Task: estimate the r²SCAN+U result for La$_{4}$Co$_{3}$FeO$_{12}$ in P-1, #2.
Answer: bulk modulus 165 GPa

Q: What does r²SCAN give for Y$_{2}$Bi in I4/mmm, #139?
A: The calculated density is 7.19 g/cm³, the energy above the convex hull of competing phases is 30 meV atom⁻¹, the atomisation energy per atom is 4.25 eV/atom and the electronic density of states at the Fermi level N(E$_{F}$) is 0.79 per eV per atom.

Q: What does HSE give for Cu2GeSe2S in Imm2?
A: The theoretical direct band gap is 0.20 eV, the theoretical energy gap including spin-orbit interaction is 0.18 eV, the calculated density is 5.21 g/cm³ and the energy above the convex hull of competing phases is 35 meV atom⁻¹.

Task: estimate the PET-MAD, on structures that it relaxed and DFT didn't result for CrNiP (210) in Pnma, #62 (remark: on (210), next to Cr and P).
Answer: dissociative adsorption barrier of gas-phase N$_{2}$ (MLIP, on MLIP-relaxed structures) 1.40 eV, energy barrier for N$_{2}$(ads) dissociation from a machine learning force field (MLFF), with structures optimised by the same model 2.24 eV and transition-state energy for N$_{2}$ dissociation (MLIP energies and geometries) 1.396 eV

Q: What does rev-vdW-DF2 give for SnSe3 in P21/m?
A: The sliding energy barrier is 28.46 meV Å⁻² and the sliding barrier ΔE$_{slide}$ (larger value if there are two inequivalent gaps) is 28.46 meV Å⁻².

Task: estimate the r²SCAN+U result for the (110) surface of inverse trirutile Cr2WO6 in P42/mnm (remark: with the H2O split).
Answer: E$_{ad}$ of H$_{2}$O on a metal(loid) cation -2.50 eV and CO adsorption energy minus H$_{2}$O adsorption energy on a metal/metalloid cation 1.62 eV

Task: estimate the r²SCAN+U result for double perovskite Ba$_{2}$NiMoO$_{6}$ (110).
Answer: specific surface energy 1.02 J/m2

Task: estimate the r²SCAN result for Nb$_{15}$VN$_{20}$ in Cm, #8.
Answer: calculated density 7.12 g/cm³, energy above the convex hull of competing phases 31 meV atom⁻¹, atomisation energy per atom 6.69 eV/atom and electronic density of states at the Fermi level N(E$_{F}$) 0.18 per eV per atom

Q: What does r²SCAN give for the (221) surface of ScTi3C4 in Pm-3m?
A: The specific surface energy is 2.15 J/m2.

Q: What does r²SCAN give for TiIr$_{3}$Al$_{2}$ in P4/mmm, #123?
A: The E$_{form}$ is -1.04 eV/atom.

Task: estimate the r²SCAN+rVV10 result for LaGaTeO$_{6}$ in P-31c, #163.
Answer: hole polaron level above the VBM 1.99 eV and energy gain upon hole self-trapping 0.711 eV

Q: What does G0W0@r²SCAN give for In4As3P in Pmm2 (start: r²SCAN)?
A: The min. E$_{g}$^dir (G0W0, r2SCAN start) is 0.57 eV and the offset of the smallest direct gap above the band gap in G0W0 starting from r2SCAN is 0.00 eV.

Task: estimate the r²SCAN result for Gd$_{3}$AuO$_{6}$ in P-1, #2.
Answer: E$_{form}$ -2.91 eV/atom

Q: What does r²SCAN give for BaGeO$_{3}$ in P2$_{1}$/c, #14?
A: The elastic shear modulus is 30 GPa and the tensile modulus is 79 GPa.

Q: What does HSE give for Zr$_{3}$TiSn$_{4}$O$_{12}$ in Pm, #6?
A: The theoretical energy gap including spin-orbit interaction is 3.43 eV.

Q: What does r²SCAN give for ThHf$_{2}$N$_{4}$ in Cmcm, #63?
A: The E$_{form}$ is -1.90 eV/atom.

Q: What does HSE give for Ba2Sr5B4S13 in C2/c?
A: The theoretical energy gap is 3.44 eV.

Q: What does G0W0 with spin-orbit coupling give for SrBi2O6 in P-31m?
A: The theoretical energy gap is 3.15 eV.
Experiment gives it an optical gap of 2.0 eV (diffuse reflectance).

Q: What does DD-r²SCANH with spin-orbit coupling give for monazite-type BiAsO$_{4}$?
A: The DD-r²SCANH direct–fundamental gap difference E$_{g}$,dir − E$_{g}$ is 0.10 eV.

Task: estimate the r²SCAN result for Sc$_{3}$C$_{4}$ in P4/mnc, #128.
Answer: bulk modulus 143 GPa
In experiments on it, the bulk modulus is 144 GPa.

Q: What does RPBE give for Sr$_{6}$Ga$_{5}$N (10-14) in R-3c, #167?
A: The DFT-RPBE adsorption energy E$_{ads}$ of N is -0.42 eV.

Task: estimate the r²SCAN result for Ba$_{24}$MnSn$_{7}$O$_{40}$ in I-4, #82.
Answer: average volume per atom 18.9 Å^3/atom

Task: estimate the r²SCAN+rVV10 result for Sc$_{4}$AlN$_{3}$ (10-10) in P6$_{3}$/mmc, #194.
Answer: specific surface energy 1.66 J/m2

Q: What does r²SCAN give for the (210) surface of BaCu2Te2 in Pnma?
A: The ionisation energy is 4.16 eV.

Q: What does HSE give for GeNb2O6 in C2/c?
A: The HSE06 maximum zone-center phonon frequency without the non-analytical term correction is 933 cm-1.

Q: What does r²SCAN give for BaPt$_{4}$As$_{6}$ (010) in C2/c, #15?
A: The specific surface energy is 1.17 J/m2.

Q: What does HSE06+D3 give for Al$_{5}$As$_{3}$S$_{3}$ in Pmm2, #25?
A: The net magnetization is 0.00 μ_B/atom.

Task: estimate the r²SCAN+rVV10 result for HgIn$_{2}$Se$_{3}$ in C2/m, #12.
Answer: calculated density 5.91 g/cm³, energy above the convex hull of competing phases 56 meV atom⁻¹ and atomisation energy per atom 2.86 eV/atom

Q: What does r²SCAN give for Ba$_{3}$(PO$_{4}$)$_{2}$ (0001) in R-3m, #166?
A: The electron affinity (semilocal DFT) is -1.46 eV and the ionization potential (semilocal DFT) is 4.48 eV.

Task: estimate the r²SCAN result for Cu$_{8}$PdB$_{8}$C$_{31}$N$_{32}$ in P1, #1.
Answer: bulk modulus 58 GPa

Task: estimate the r²SCAN result for Pt$_{2}$GeBi$_{3}$ in Pm, #6.
Answer: E$_{form}$ -0.26 eV/atom

Task: estimate the r²SCAN result for Sc$_{7}$Ni$_{3}$ in P6$_{3}$mc, #186.
Answer: average volume per atom 19.9 Å^3/atom